DFT results

Compound & Space group & System & Method & Result & measured \\
\hline
Ta$_{2}$TiSiC$_{4}$ & No. 156 & biaxially strained by -2% in the (10$\bar{1}$0) plane & vdW-DF-C09 & electronic density of states near the Fermi level (within about 0.2 eV) 0.412 states/eV per atom & - \\
Ta$_{2}$MoOs & No. 225 & - & LDA & V/N 15.6 Å^3/atom & - \\
CsLaS$_{2}$ & No. 194 & - & r²SCAN & G$_{H}$ 21.17 GPa; Hill Young's modulus E$_{H}$ 53.78 GPa; C11 71.17 GPa; C12 26.42 GPa; C13 22.36 GPa & - \\
Sc$_{3}$Ni$_{4}$Zn$_{2}$ & No. 12 & - & r2SCAN+rVV10 & formation energy from the elements -0.40 eV atom⁻¹ & - \\
rocksaline MgMoN$_{2}$ & - & applied [11$\bar{2}$0]–[0001] shear of +1.5% & mTASK & computed bandgap 0.92 eV & - \\
TiW$_{2}$O$_{8}$ & No. 164 & constrained to the ZrW$_{2}$O$_{8}$ lattice & r2SCAN+rVV10 & computed minimum direct energy gap 2.868 eV & - \\
L10 AuCu & - & biaxially strained by -3% in the (100) plane & r²SCAN & unit-cell parameter c 3.451 Å; volumetric mass density 14.95 g/cm³; mean nearest-neighbor separation 2.681 Å; minimum distance from Au to its nearest neighbors 2.681 Å; distance from gold to the furthest atom in its first coordination sphere 3.026 Å; ε$_{⊥}$ (normal to the (100) plane) 5.860 % & unstrained AuCu (tetra-auricupride, P4/mmm): density 15.03 g/cm³; unstrained AuCu (P4/mmm): a = 2.8, c = 3.67 Å (diffraction) \\
Sr$_{2}$CoGa$_{2}$O$_{6}$ & No. 12 & - & PET-OMat-S (machine-learned potential) & V/N 14.3 Å^3/atom & - \\
Mg$_{2}$CdBN$_{3}$ & No. 194 & - & AM05 & bulk modulus B 95 GPa & - \\
MoAg$_{2}$Co & No. 63 & - & GGA-PBEsol & formation energy from the elements 0.53 eV atom⁻¹ & - \\
Fe$_{3}$AlN$_{4}$ & No. 160 & biaxially strained by +2.4% in the (0001) plane & GGA-PBEsol & unit-cell parameter a 3.081 Å; unit-cell parameter c 28.49 Å; volumetric mass density 5.328 g/cm³; mean nearest-neighbor separation 1.828 Å; minimum distance from Al to its nearest neighbors 1.855 Å; distance from aluminum to the furthest atom in its first coordination sphere 1.958 Å & - \\
NaScS$_{2}$ & No. 166 & [11$\bar{2}$0] axis strained uniaxially by -3% & QSGW & computed minimum direct energy gap 4.775 eV & - \\